Simulation summary

Calculations on cobalt at the iridium position (next to 4 In and 8 Ir) in tetragonal ordered Ir3In0.5Al0.5 (P4/mmm) (1 in every 24 substituted) with r2SCAN yield a ΔE_sub of 0.25 eV. Calculations on P substituting for Se in YAgSSe (P21) (1 in 8) with HSE06 yield a ΔE_sub of 2.56 eV. Calculations on a neutral aluminum vacancy (site 1 of 2) in tetragonal Y2In3Al3N8 (P-4) (relative to the pure elements, supercell of 32 atoms) with r2SCAN yield a formation energy E_f of 9.16 eV. With HSE06+SOC, we obtain for MgCN2 (R-3m) a computed largest eigenvalue gap in the neighborhood of the Fermi level of 5.155 eV and a computed energy of the lowest unoccupied state relative to the highest occupied state of 5.155 eV. With PBEsol, we obtain for a neutral selenium vacancy (6-fold site) in monoclinic In6Se3S2 (C2/m) (supercell of 33 atoms) a density of states within about 0.4 eV of the Fermi energy of 0.368 states/eV per atom. Calculations on Ba3LaRu2O9 (P63/mmc) with PBEsol yield a density of states within about 0.4 eV of the Fermi energy of 0.379 states/eV per atom, a spin polarization near EF of -50.42 % and a maximum atom-resolved spin moment of 0.802 μB. Experiment gives Ba3LaRu2O9 (P63/mmc) an ordered moment of 1.4 μB (6-layer polytype, for Ru, 1.6 K, neutron powder diffraction). With r2SCAN, we obtain for zinc at the platinum position in trigonal PtTe2 (platinum ditelluride) (P-3m1) (1 in every 9 substituted) a density of states within about 0.4 eV of the Fermi energy of 0.367 states/eV per atom. With r2SCAN, we obtain for rhombohedral LaBiO3 (R-3) a V/N of 17.2 Å³ per atom. With optB88-vdW, we obtain for copper at the platinum position (next to 3 Al and 5 Ru) in monoclinic Ru3Pt4NiAl4 (Cm) (1 in every 12 substituted) a density of states within about 0.4 eV of the Fermi energy of 0.724 states/eV per atom. Calculations on a neutral cobalt vacancy in rhombohedral VRuCoSi3 (R3m) (relative to the pure elements, supercell of 24 atoms) with MS1 (remark: doubtful: it includes the strain energy of another functional's geometry) yield a formation energy E_f of 2.86 eV. With MS-PBEl, we obtain for monoclinic ZrTa2MoSiGe (C2) (remark: doubtful: it includes the strain energy of another functional's geometry) an alloy formation enthalpy from the Fmm2 parent compounds ZrTa2MoSi2 and ZrTa2MoGe2 of 3.378 meV atom⁻¹. Calculations on a neutral iridium vacancy in hexagonal LaIr3Zn2 (P6/mmm) (relative to the pure elements, supercell of 36 atoms) with vdW-DF-C09 (remark: doubtful: it includes the strain energy of another functional's geometry) yield a formation energy E_f of 1.53 eV. Calculations on hexagonal SrPd2Al (P6_3/mmc) with PBEsol yield a lowest optical phonon frequency at Γ (imaginary shown as negative) of 46.02 1/cm. Calculations on trigonal Mo2V2S5Te3 (P3m1) with PBEsol+DMFT yield a long-time d-shell moment in the paramagnet (maximum over sites) of 0.648 μB and a largest instantaneous d-shell magnetic moment of 1.923 μB. With optB88-vdW, we obtain for the neutral oxygen self-interstitial in trigonal Lu2O2S (lutetium oxysulfide) (P-3m1) (relative to the pure elements, supercell of 30 atoms) (remark: doubtful: it includes the strain energy of another functional's geometry) a formation energy E_f of -0.45 eV. Calculations on a two-dimensional (2D) nanosheet of monoclinic TiMnSe4 (C2/m) (1 layer thick) with HSE06 (remark: doubtful: this k-mesh is coarse for a metal) yield a work function of 5.59 eV. With HSE06, we obtain for GaAl2B2N5 (Imm2) a computed bandgap of 4.03 eV. With PBEsol, we obtain for Pt4Ni (I4/m) a density of states within about 0.4 eV of the Fermi energy of 1.557 states/eV per atom, a spin polarization near EF of -15.64 % and a maximum atom-resolved spin moment of 0.541 μB. With PBEsol, we obtain for tetragonal Ti4CoCu3 (I4mm) a V/N of 13.6 Å³ per atom. With r2SCAN, we obtain for cadmium at the germanium position in tetragonal MnGaGe (P4/nmm) (1 in every 8 substituted) a density of states within about 0.4 eV of the Fermi energy of 0.439 states/eV per atom, a spin polarization near EF of 6.39 %, a M_tot per cell of 18.84 μB and a maximum atom-resolved spin moment of 2.689 μB. With TM, we obtain for the (010) face of monoclinic K2Se5 (potassium pentaselenide) (C2/m) (12.4-Å-thick slab) an IP of 4.38 eV. With HSE03, we obtain for the neutral oxygen interstitial in tetragonal TaRh (P4/nmm) (supercell of 32 atoms) a density of states within about 0.4 eV of the Fermi energy of 0.646 states/eV per atom. With r2SCAN, we obtain for tungsten at the calcium position in tetragonal CaCuO2 (P4/mmm) (1 in every 8 substituted) a density of states within about 0.4 eV of the Fermi energy of 0.303 states/eV per atom. With PBEsol, we obtain for orthorhombic BaHSeI (Cmc2_1) a reciprocal of the direction-averaged inverse hole effective mass of 1.740 m0. With HSE06, we obtain for orthorhombic Mg3IrCu (010) (Cmcm) (16.4-Å-thick slab) a work function of 2.94 eV. With PBEsol+SOC, we obtain for rhombohedral CrAlF6 (R-3) a total magnetic moment per atom of 0.38 μB per atom. With SOGGA11, we obtain for neutral strontium on the tin site (8-fold site) in monoclinic Sr5Au2Sn5 (C2/m) (relative to the pure elements, supercell of 36 atoms) (remark: doubtful: it includes the strain energy of another functional's geometry) a formation energy E_f of 1.77 eV. Calculations on Ta5VSi2 (P-4m2) with MS1 (remark: doubtful: the cell and its end members may not have kept one structure) yield an alloy formation enthalpy from the Pm-3n parent compounds V3Si and Ta3Si of 21.98 meV atom⁻¹. Calculations on monoclinic NiSn6Bi (110) (C2/m) (3.4-Å-thick slab) with HISS (remark: doubtful: it includes the strain energy of another functional's geometry) yield a surface formation energy of 0.65 J/m^2. With HSE06, we obtain for rhombohedral La2AsTe (11-20) (R-3m) (11.0-Å-thick slab) a work function of 2.69 eV. Calculations on Si substituting for C (site 1 of 2) in Nb4AlC3 (P63/mmc) (16.7% Si) with MS-PBEl yield a density of states within about 0.4 eV of the Fermi energy of 0.463 states/eV per atom. Calculations on the (110) surface of VRh (P4/mmm) (15.3 Å film) with HSE06 yield a density of states within about 0.2 eV of the Fermi energy of 0.738 states/eV per atom.